Computed values

- potassium niobate [P4mm, tetragonal]: DFT-PBEsol average volume per atom 13 Å3/atom [measured: volume 12.98 Å³/atom (diffraction)]